| crystal | space group | case | theory | remark | theoretical smallest direct gap [eV] | lab value |
|---|---|---|---|---|---|---|
| trigonal ScInAl2N4 | P3m1 | at 4.5 GPa | HSE03 | - | 2.577 | - |
| rhombohedral Al2PAs | R3m | +1.5% uniaxial strain along [11-20] | HSE06@PBE | - | 2.744 | - |
| Pb8S3Se5 | Pm | - | optB88-vdW | - | 0.366 | - |
| YScB2O6 | R-3 | +2% biaxial strain in the (0001) plane | HSE03 | - | 6.138 | - |
| monoclinic In2Ga3P2As3 | Cm | +1.5% biaxial strain in the (010) plane | PBEsol | doubtful: the gap is so narrow that the bands may be crossed or inverted | 0.135 | - |
| tausonite (SrTiO3) | - | -1% uniaxial strain along [001] | GW (G0W0 from LDA) | - | 3.755 | unstrained SrTiO3 (cubic perovskite, Pm-3m): smallest direct gap = 3.75 eV (Γ-Γ) |
| HfSeTe | - | sheet | HSE06 | - | 0.273 | - |
| CdI2-type NiO2 | - | -0.75% biaxial strain in the (0001) plane | GW (G0W0 from PBE) | - | 1.813 | - |
| orthorhombic Cu2HOI | Pnma | at 4 GPa | PBE | - | 0.753 | - |
| cubic SrB6 | Pm-3m | - | r2SCAN | doubtful: the gap is so narrow that the bands may be crossed or inverted | 0.040 | band gap = 1.15 eV (cubic hexaboride, single crystal, ARPES) |
| monoclinic CdAlGaS4 | P2 | -1% uniaxial strain along [100] | HSE06@PBE | - | 3.425 | - |
| orthorhombic GeS | Pnma | - | rev-vdW-DF2 | - | 1.170 | smallest direct gap = 1.6 eV (single crystal, room-temperature absorption) |
| wurtzite GaAs | - | - | GW (G0W0 from LDA) | - | 0.963 | GaAs (zincblende, F-43m): band gap = 1.4 eV |
| Hf6S10TeSe | - | sheet, +2% biaxial strain in its plane | HSE06 | - | 1.657 | - |
| monoclinic Ta3NbO10 | Pm | +4.5% shear strain between [100] and [010] | HSE06@PBE | - | 4.596 | - |
| Ca3Ga2O5Cl2 | I4/mmm | - | PBE+D3(BJ) | - | 3.368 | - |